{"formula": "3C-silicon carbide", "case": "+1.5% biaxial strain in the (111) plane", "xc": "PBEsol", "volume [Å³ per atom]": 10.6, "experiment": "unstrained SiC (F-43m): volume 10.35 Å³/atom (diffraction)"}